Relaxed structures from a DFT study of Co on Hf's site in HfO2 (P21/c)

They can include metastable forms, forms that only their symmetry keeps from distorting, and reference structures, such as a clean host or a free molecule. Many lattices were held, and may come from another functional.

A supercell with the defect (1 Co, 23 Hf and 48 O atoms, charge -2, net moment 3 μB), relaxed in r2SCAN:
72
Lattice="5.95 -5.1583 -5.2013 5.95 5.1583 -5.2013 9.3195 0 5.1823" pbc="T T T"
Co 12.811 0.184 -8.848
O 11.151 1.345 -7.868
O 11.671 -1.384 -7.679
O 8.408 0.839 -6.983
O 13.541 0.88 -6.948
Hf 10.18 -0.206 -6.751
Hf 15.196 -0.213 -6.771
Hf 7.257 2.383 -6.275
Hf 7.281 -2.836 -6.242
O 8.991 -1.721 -6.032
O 14.073 -1.735 -6.015
O 9.003 3.414 -6.035
O 10.799 1.23 -5.303
O 15.881 1.255 -5.324
O 11.297 -1.256 -5.093
O 16.37 -1.252 -5.1
O 6.201 -1.241 -5.092
O 6.183 3.891 -5.139
O 7.997 -3.411 -4.405
O 7.997 1.725 -4.392
O 13.083 1.733 -4.381
Hf 9.672 -2.389 -4.145
Hf 14.819 -2.367 -4.129
Hf 9.712 2.819 -4.12
Hf 14.807 2.798 -4.14
Hf 6.834 0.216 -3.694
Hf 11.913 0.213 -3.694
Hf 17.007 0.217 -3.691
O 13.642 -0.857 -3.429
O 18.716 -0.853 -3.447
O 8.567 -0.834 -3.423
O 8.603 4.29 -3.414
O 10.374 -3.825 -2.724
O 5.274 1.305 -2.728
O 10.357 1.337 -2.716
O 15.432 1.335 -2.726
O 5.799 -1.334 -2.501
O 10.856 -1.324 -2.491
O 15.932 -1.34 -2.501
O 10.899 3.828 -2.497
O 12.665 -4.301 -1.801
O 2.504 0.839 -1.802
O 7.574 0.862 -1.795
O 12.661 0.859 -1.801
Hf 4.217 -0.234 -1.533
Hf 9.292 -0.214 -1.531
Hf 14.38 -0.228 -1.528
Hf 6.404 -2.832 -1.114
Hf 11.499 -2.8 -1.094
Hf 6.393 2.37 -1.094
Hf 11.506 2.375 -1.09
O 8.124 -1.71 -0.82
O 13.198 -1.709 -0.829
O 13.202 3.458 -0.829
O 14.949 -3.847 -0.201
O 4.849 1.243 -0.127
O 15.015 1.243 -0.132
O 9.938 1.251 -0.128
O 5.342 -1.247 0.099
O 10.43 -1.244 0.092
O 12.223 -3.433 0.801
O 7.149 1.718 0.812
O 12.253 1.726 0.791
Hf 13.997 -2.427 1.067
Hf 13.992 2.84 1.061
Hf 5.98 0.211 1.515
Hf 11.102 0.213 1.492
O 7.706 -0.852 1.778
O 12.809 -0.877 1.761
O 9.528 1.31 2.451
O 10.016 -1.332 2.673
Hf 8.463 -0.205 3.687

A supercell with the defect (1 Co, 47 Hf and 96 O atoms, charge -2, net moment 3 μB), relaxed in r2SCAN:
144
Lattice="-4.2297 10.3166 -5.1886 -4.2297 -10.3166 -5.1886 -6.8102 0 10.3962" pbc="T T T"
Co -7.552 0.185 -8.824
O -8.689 -1.389 -7.654
O -6.836 -4.305 -6.974
O -6.826 0.876 -6.914
Hf -10.167 -0.205 -6.73
Hf -8.009 -2.794 -6.28
Hf -8.002 2.334 -6.293
O -6.286 -1.739 -5.995
O -6.282 3.445 -5.998
O -4.556 -9.007 -5.363
O -4.48 -3.905 -5.299
O -9.57 1.246 -5.268
O -4.469 1.255 -5.296
O -4.481 6.397 -5.299
O -9.065 -1.248 -5.067
O -7.268 -3.436 -4.362
O -7.281 1.741 -4.351
O -7.26 6.887 -4.372
Hf -5.503 -7.579 -4.098
Hf -10.633 -2.363 -4.111
Hf -5.549 -2.361 -4.112
Hf -5.551 2.787 -4.115
Hf -5.509 7.993 -4.108
Hf -8.413 -4.953 -3.666
Hf -3.343 -4.941 -3.677
Hf -8.437 0.221 -3.665
Hf -3.342 0.212 -3.677
Hf -8.422 5.382 -3.676
Hf -3.341 5.372 -3.679
O -6.702 -6.027 -3.4
O -11.792 -0.853 -3.403
O -6.714 -0.849 -3.405
O -6.711 4.304 -3.404
O -9.991 -3.832 -2.7
O -4.909 -3.828 -2.703
O -10.001 1.334 -2.685
O -4.918 1.322 -2.704
O -4.908 6.458 -2.714
O -4.982 -8.966 -2.647
O -4.388 -6.48 -2.487
O -9.501 -1.333 -2.475
O -4.419 -1.331 -2.483
O -9.499 3.829 -2.477
O -4.414 3.815 -2.485
O -7.694 -4.314 -1.768
O -2.606 -4.294 -1.781
O -12.778 0.844 -1.78
O -7.706 0.848 -1.763
O -2.62 0.851 -1.784
O -7.696 6.006 -1.772
Hf -5.966 -5.384 -1.52
Hf -11.07 -0.221 -1.499
Hf -5.98 -0.214 -1.511
Hf -5.97 4.942 -1.518
Hf -8.868 -2.803 -1.069
Hf -3.764 -2.79 -1.068
Hf -8.87 2.368 -1.061
Hf -3.762 2.361 -1.073
Hf -8.851 7.525 -1.067
O -7.139 -6.887 -0.807
O -12.216 -1.745 -0.815
O -7.143 -1.734 -0.812
O -2.08 -1.698 -0.808
O -7.141 3.429 -0.81
O -2.071 3.45 -0.808
O -7.139 8.589 -0.806
O -10.414 -3.927 -0.103
O -5.339 -3.904 -0.106
O -10.423 1.242 -0.095
O -5.345 1.251 -0.106
O -10.427 6.409 -0.096
O -5.336 6.406 -0.11
O -9.928 -6.416 0.127
O -4.847 -6.397 0.113
O -9.924 -1.254 0.118
O -4.853 -1.245 0.115
O -9.928 3.909 0.119
O -4.847 3.912 0.115
O -8.124 -8.584 0.824
O -13.217 -3.444 0.825
O -8.129 -3.433 0.828
O -8.127 1.727 0.827
O -3.052 1.733 0.824
O -13.227 1.754 0.821
O -8.127 6.879 0.826
Hf -6.399 -7.519 1.086
Hf -6.408 -2.367 1.084
Hf -11.515 -2.34 1.105
Hf -11.553 2.766 1.086
Hf -6.408 2.795 1.084
Hf -9.3 -4.947 1.535
Hf -9.301 0.211 1.532
Hf -4.199 0.217 1.524
Hf -9.305 5.368 1.535
O -7.567 -6.004 1.787
O -12.615 -0.864 1.802
O -2.502 -0.856 1.781
O -7.565 -0.848 1.783
O -12.649 4.335 1.792
O -7.574 4.305 1.787
O -10.86 -3.826 2.503
O -5.762 -3.828 2.491
O -10.843 1.335 2.504
O -5.774 1.332 2.49
O -10.86 6.502 2.503
O -10.364 -6.493 2.725
O -10.318 -1.33 2.721
O -5.276 -1.335 2.71
O -10.362 3.835 2.731
O -5.274 3.825 2.713
O -10.35 8.994 2.697
O -8.556 -4.3 3.424
O -3.485 0.837 3.423
O -8.546 0.858 3.42
O -8.563 6.007 3.422
Hf -11.979 -0.21 3.649
Hf -11.927 -5.386 3.699
Hf -6.836 -5.376 3.688
Hf -6.834 -0.215 3.679
Hf -11.927 4.943 3.694
Hf -6.846 4.945 3.684
Hf -9.729 -2.785 4.123
Hf -9.727 2.361 4.125
Hf -4.626 2.359 4.116
Hf -9.739 7.551 4.138
Hf -9.723 -7.995 4.173
O -7.997 -6.88 4.374
O -7.996 -1.724 4.385
O -7.997 3.429 4.391
O -6.191 1.246 5.084
O -10.792 -6.392 5.318
O -10.796 -1.252 5.316
O -5.697 -1.25 5.302
O -10.785 3.904 5.32
O -10.813 9.044 5.268
O -8.99 -3.423 6.019
O -8.978 1.718 6.018
Hf -7.268 -2.356 6.283
Hf -7.259 2.79 6.29
Hf -5.056 0.216 6.711
O -8.432 -0.855 6.988
O -8.431 4.294 6.989
O -6.617 1.316 7.67
Hf -7.678 -0.204 8.906

A supercell with the defect (1 Co, 23 Hf and 48 O atoms, charge -2, net moment 3 μB), relaxed in HSE06:
72
Lattice="5.9533 -5.1465 -5.1997 5.9533 5.1465 -5.1997 9.3196 0 5.1751" pbc="T T T"
Co 12.825 0.179 -8.841
O 11.163 1.342 -7.868
O 11.662 -1.384 -7.673
O 8.419 0.851 -6.996
O 13.561 0.894 -6.953
Hf 10.181 -0.204 -6.753
Hf 15.203 -0.213 -6.77
Hf 7.26 2.379 -6.271
Hf 7.284 -2.827 -6.242
O 8.985 -1.701 -6.018
O 14.068 -1.718 -6.002
O 8.998 3.418 -6.021
O 10.812 1.227 -5.305
O 15.895 1.255 -5.325
O 11.292 -1.256 -5.09
O 16.367 -1.251 -5.1
O 6.196 -1.238 -5.089
O 6.175 3.88 -5.139
O 8.009 -3.414 -4.422
O 8.008 1.708 -4.406
O 13.094 1.718 -4.392
Hf 9.673 -2.383 -4.148
Hf 14.82 -2.362 -4.134
Hf 9.716 2.809 -4.122
Hf 14.808 2.793 -4.143
Hf 6.837 0.216 -3.691
Hf 11.918 0.211 -3.694
Hf 17.013 0.218 -3.693
O 13.637 -0.868 -3.418
O 18.712 -0.863 -3.44
O 8.56 -0.847 -3.409
O 8.605 4.259 -3.396
O 10.383 -3.818 -2.728
O 5.282 1.299 -2.73
O 10.367 1.331 -2.72
O 15.442 1.331 -2.73
O 5.793 -1.329 -2.5
O 10.851 -1.319 -2.491
O 15.928 -1.333 -2.505
O 10.899 3.82 -2.496
O 12.674 -4.278 -1.818
O 2.512 0.85 -1.815
O 7.583 0.873 -1.81
O 12.671 0.868 -1.816
Hf 4.216 -0.235 -1.536
Hf 9.292 -0.213 -1.535
Hf 14.381 -0.227 -1.533
Hf 6.408 -2.827 -1.114
Hf 11.503 -2.792 -1.096
Hf 6.395 2.364 -1.093
Hf 11.51 2.369 -1.093
O 8.116 -1.692 -0.807
O 13.191 -1.69 -0.819
O 13.195 3.463 -0.82
O 14.953 -3.829 -0.218
O 4.855 1.241 -0.13
O 15.025 1.242 -0.138
O 9.947 1.25 -0.134
O 5.333 -1.246 0.099
O 10.424 -1.243 0.09
O 12.233 -3.437 0.782
O 7.157 1.701 0.795
O 12.261 1.71 0.773
Hf 13.998 -2.421 1.058
Hf 13.989 2.832 1.053
Hf 5.98 0.21 1.514
Hf 11.104 0.211 1.488
O 7.699 -0.861 1.787
O 12.802 -0.887 1.768
O 9.536 1.306 2.441
O 10.009 -1.327 2.668
Hf 8.459 -0.203 3.678

A supercell with the defect (1 Co, 23 Hf and 48 O atoms, charge -2, net moment 3 μB), relaxed in PBEsol:
72
Lattice="5.9388 -5.1564 -5.1834 5.9388 5.1564 -5.1834 9.2859 0 5.1461" pbc="T T T"
Co 12.776 0.202 -8.813
O 11.116 1.348 -7.835
O 11.658 -1.38 -7.664
O 8.384 0.82 -6.943
O 13.489 0.854 -6.922
Hf 15.163 -0.218 -6.759
Hf 10.165 -0.213 -6.731
Hf 12.316 2.321 -6.298
Hf 7.237 2.377 -6.254
Hf 7.261 -2.842 -6.218
O 14.048 -1.754 -6.021
O 8.978 -1.74 -6.027
O 8.992 3.396 -6.033
O 10.764 1.23 -5.281
O 15.832 1.251 -5.311
O 11.273 -1.253 -5.091
O 6.195 -1.24 -5.084
O 16.332 -1.248 -5.106
O 6.181 3.892 -5.126
O 7.969 -3.397 -4.371
O 7.97 1.743 -4.364
O 13.042 1.747 -4.364
Hf 9.653 -2.383 -4.136
Hf 14.785 -2.361 -4.127
Hf 9.69 2.828 -4.113
Hf 14.773 2.802 -4.14
Hf 6.813 0.222 -3.684
Hf 11.876 0.219 -3.69
Hf 16.956 0.222 -3.692
O 18.67 -0.84 -3.465
O 8.554 -0.815 -3.433
O 13.615 -0.839 -3.446
O 8.58 4.316 -3.432
O 10.341 -3.821 -2.713
O 5.255 1.311 -2.712
O 10.323 1.341 -2.705
O 15.385 1.337 -2.722
O 5.789 -1.335 -2.506
O 10.831 -1.327 -2.502
O 15.895 -1.343 -2.516
O 10.868 3.825 -2.507
O 12.623 -4.318 -1.791
O 2.492 0.822 -1.783
O 7.544 0.842 -1.779
O 12.618 0.841 -1.793
Hf 4.212 -0.238 -1.532
Hf 9.27 -0.219 -1.536
Hf 14.345 -0.234 -1.539
Hf 11.46 -2.805 -1.102
Hf 6.369 2.365 -1.096
Hf 11.467 2.368 -1.098
O 13.17 -1.728 -0.857
O 13.172 3.441 -0.857
O 8.108 -1.73 -0.844
O 14.905 -3.857 -0.199
O 4.829 1.24 -0.122
O 9.903 1.248 -0.129
O 14.965 1.24 -0.141
O 5.332 -1.245 0.083
O 10.405 -1.242 0.07
O 12.176 -3.414 0.798
O 7.117 1.736 0.816
O 12.209 1.742 0.786
Hf 13.96 -2.419 1.045
Hf 13.956 2.847 1.037
Hf 5.954 0.217 1.501
Hf 11.062 0.219 1.472
O 12.777 -0.858 1.72
O 7.687 -0.835 1.744
O 9.491 1.313 2.44
O 9.988 -1.334 2.638
Hf 8.441 -0.211 3.658
